r2SCAN+SOC run on La5LiS8 (I-4) finished: cell volume per atom = 24 Å^3/atom
PBEsol run on monoclinic ZrO2 (P21/c) finished: formation energy per atom = -3.5 eV atom⁻¹ [experiment: formation enthalpy = -1097 kJ/mol, or -3.791 eV/atom (298 K, NIST-JANAF thermochemical tables)]
r2SCAN run on ordered Mg0.8Cd0.2S (I-4m2) finished: formation energy per atom = -1.5 eV atom⁻¹
HSE06 run on CaOsPtSi2 (I-4m2) finished: theoretical electronic band gap = 0.0 eV
SevenNet-0+D3(BJ) (machine-learned potential) run on bismuth orthoniobate (P2/c) finished: bulk modulus = 110 GPa
r2SCAN+D3(BJ) run on Pt2Br5ClI2 (Cm) finished: m_e* = 0.51 m0
PBE0 run on Pb4Sn2SeSTe4 (C2) finished: cell volume per atom = 32 Å^3/atom
vdW-DF-cx run on CuAu-ordered copper aluminum selenide (P-4m2) finished: theoretical direct gap E_g,dir = 1.087 eV [experiment: CuAlSe2 (chalcopyrite, I-42d): band gap = 2.71 eV]
LDA run on Cu3S2Se (R3m) finished: cell volume per atom = 17 Å^3/atom
r2SCAN run on MgCd2HgS4 (I-42m), biaxially strained by -1% in the (001) plane finished: lowest zone-centre optic mode frequency (negative when imaginary) = 40.66 cm⁻¹, direction-averaged optical dielectric constant = 5.501, mean long-wavelength refractive index = 2.345
LDA run on KRb3Tl4S4 (P3m1) finished: direction-averaged hole mass m_h (harmonic mean) = 0.941 m0, mixing enthalpy with respect to P3m1 RbTlS and P3m1 KTlS = 0.610 meV/atom
SCAN run on Cu2ZnSiSe2Te2 (Fmm2), +1% [001] uniaxial strain finished: theoretical electronic band gap = 0.3 eV
r2SCAN+D3(BJ)-ATM run on SOBr2 (P2_1/m) finished: cell volume per atom = 27 Å^3/atom
HSE06 run on FrGaO2 (I-42d), biaxially strained by -2.4% in the (001) plane finished: theoretical direct gap E_g,dir = 4.604 eV
HSE06 run on caesium bismuth bromide (P-3m1), +3% biaxial (0001) strain at constant perpendicular cell length finished: average nearest-neighbor distance = 3.085 Å, shortest bond length from Br to its first coordination sphere = 2.731 Å, longest Br–X distance (X = first-shell neighbor) = 3.031 Å
PBEsol run on Ag3NiCu2Sn2 (Amm2) finished: elastic Debye temperature θ_D = 238.2 K